Calculated properties

Compound	Symmetry	System	Theory	Remark	Result	measured
TiNb2TaC4	P2/m	-	DFT-PBE	-	volume 11.0 Å³/atom	-
Sc6Ni7Zn8Al8	Fm-3m	-	DFT-PBE	-	volume 15.2 Å³/atom	-
ordered Mg0.5Zn0.5Te	P-4m2	-	PBE+D3	-	formation energy -0.62 eV/atom	-
Cu2TeBr2	Pmmm	-	DFT (LDA)	-	formation energy -0.22 eV/atom	-
KLaHf2O6	I-42m	+3% uniaxial strain along [001], other dimensions held	MACE-MPA-0+D3(BJ) (machine-learned potential)	without LO-TO splitting	highest zone-center phonon 731 cm-1	-
Hf4PtSi3	Pm	+3% biaxial strain parallel to (001)	DFT-PBE	-	computed band gap 0.00 eV	-
alpha-sodium cobalt oxide	-	-	DFT-PBEsol	-	lowest optical phonon at the zone centre (negative if imaginary) 198.5 cm⁻¹	-
barium iron niobate	P4/mmm	-2% biaxial strain parallel to (110)	DFT-PBEsol	not the ground state	strain normal to the (110) plane 1.248 %	-
perovskite lanthanum scandate	-	+1% biaxial strain parallel to (001)	PET-OMat-S (machine-learned potential)	-	volume 13.7 Å³/atom	unstrained LaScO3 (Pnma): volume = 13.31 Å³/atom (diffraction)
hcp Co	P63/mmc	+1% biaxial strain in the (0001) plane	DFT-PBE	-	density of states within about 0.2 eV of the Fermi level 0.837 states/eV per atom; spin polarisation near the Fermi level -61.88 %; largest spin moment on one atom 1.668 μB	unstrained Co (P63/mmc): ordered moment = 1.71 μB (powder, for Co)
V2Se2O11	C2/c	-	PBE+U	-	formation energy -1.59 eV/atom	-
CoAg	P2/m	-	DFT-PBEsol	-	density of states within about 0.2 eV of the Fermi level 1.109 states/eV per atom; spin polarisation near the Fermi level -72.61 %; largest spin moment on one atom 1.727 μB	-
zirconia	P42/nmc	-	PET-OMAD-S (machine-learned potential)	-	volume 11.1 Å³/atom	volume = 11.16 Å³/atom (diffraction)
Zn2SeTe	P3m1	+1% biaxial strain in the (0001) plane	PBEsol+D3	-	volume 25.6 Å³/atom	-
In2SbBi	P4mm	-2.4% biaxial strain parallel to (110)	PBE+D3(BJ)	-	volume 27.9 Å³/atom	-
TaVO5	P2/m	-	r2SCAN+rVV10	doubtful	electron effective mass 1.09 m_e	-
Ga3PAs2	P63mc	-	PET-OMAD-S (machine-learned potential)	-	energy relative to the P3m1 order with 33% unlike pairs -0.149 meV/atom	-
HfRuN2	P4/mmm	-	DFT-PBEsol	-	volume 10.5 Å³/atom	-
alpha-cristobalite SiO2	P41212	-	CHGNet 0.3.0 (machine-learned potential)	-	volume 15.5 Å³/atom	volume = 14.11 Å³/atom (10 K, diffraction)
ordered Zr0.5Ti0.5N	P4/mmm	uniaxial strain ∥ [001]: +1.5%	DFT-PBE	-	lowest optical phonon at the zone centre (negative if imaginary) 214.3 cm⁻¹	-
Ta2HfC3	I4/mmm	-	DFT-PBEsol	-	resistivity times mean free path, ρλ (in the basal plane) 9.383 10⁻¹⁶ Ω m²; resistivity times mean free path, ρλ (along c) 8.601 10⁻¹⁶ Ω m²; Poisson's ratio (Hill average) 0.213; longitudinal speed of sound in a polycrystal 6.598 km/s; transverse speed of sound in a polycrystal 3.985 km/s; elastic Debye temperature 584.0 K	-
BaMg2Bi2	P-3m1	-	r2SCAN+rVV10	-	volume 33.9 Å³/atom	volume = 33.63 Å³/atom (diffraction)
V3AlO6	R3	-	DFT-PBE	-	formation energy -2.12 eV/atom	-
Sb2STe2	R3m	+1% biaxial strain parallel to (0001)	DFT (LDA)	-	lowest optical phonon at the zone centre (negative if imaginary) 53.13 cm⁻¹	-